DFT results

MgPd2Cd3 (P6/mmm)
functional: HSEsol
remark: without LO-TO splitting
top zone-centre optical mode: 248 1/cm

Cs2SrPb2Se2S2 (C2/m)
functional: PET-MAD-S 1.6+D3(BJ) (machine-learned potential)
remark: without LO-TO splitting
top zone-centre optical mode: 264 1/cm

CaAgBi (P63mc)
functional: LDA
remark: without LO-TO splitting
top zone-centre optical mode: 206 1/cm

CrTi2SiC4 (P3m1)
functional: r²SCAN
remark: without LO-TO splitting
top zone-centre optical mode: 772 1/cm

In2MnMgF6 (Fm-3m)
functional: PBEsol
remark: without LO-TO splitting
top zone-centre optical mode: 456 1/cm

alpha-MgSO4, at a pressure of 7.5 GPa
functional: LDA
remark: without LO-TO splitting
top zone-centre optical mode: 1269 1/cm
experiment: MgSO4 (Pnma) at ambient pressure: highest zone-centre phonon 1256 cm⁻¹ (powder, Raman spectroscopy)

TiAl3-type Pd3In (I4/mmm), at a pressure of 2.5 GPa
functional: vdW-DF2
remark: without LO-TO splitting
top zone-centre optical mode: 172 1/cm

In4N3Sb (R3m)
functional: PBEsol
remark: without LO-TO splitting
top zone-centre optical mode: 582 1/cm

MgTiCuZn (F-43m), at 10 GPa
functional: PET-OMat-S (machine-learned potential)
remark: without LO-TO splitting
top zone-centre optical mode: 321 1/cm

Ba2MgRh (R3m)
functional: MACE-MPA-0 (machine-learned potential)
remark: without LO-TO splitting
top zone-centre optical mode: 261 1/cm

CuNO3 (R-3c)
functional: vdW-DF2
remark: without LO-TO splitting
top zone-centre optical mode: 1085 1/cm

GdGaO3 (R-3c), cell parameters taken from GdAlO3
functional: PBEsol
remark: without LO-TO splitting
top zone-centre optical mode: 812 1/cm

CaCuAgSi2 (I-4m2)
functional: PBEsol
remark: without LO-TO splitting
top zone-centre optical mode: 441 1/cm

Pb5Sn3Se8 (R-3m)
functional: PET-OMat-S (machine-learned potential)
remark: without LO-TO splitting
top zone-centre optical mode: 145 1/cm

NaMnCl3 (R-3), +1.5% biaxial strain in the (11-20) plane
functional: r²SCAN
remark: without LO-TO splitting
top zone-centre optical mode: 240 1/cm

BaZnBO3F (P-6), (11-20) plane strained biaxially by +1%
functional: PBEsol
remark: without LO-TO splitting
top zone-centre optical mode: 1236 1/cm